elpasolite K2NaRhF6: theory against experiment

### Density
| source | value | notes |
|---|---|---|
| PBE | 3.43 g/cm³ | calculated |
| measured | 3.57 g/cm³ | elpasolite, powder |

### Volume
| source | value | notes |
|---|---|---|
| PBE | 15.4 Å³/atom | calculated |
| measured | 14.62 Å³/atom | diffraction |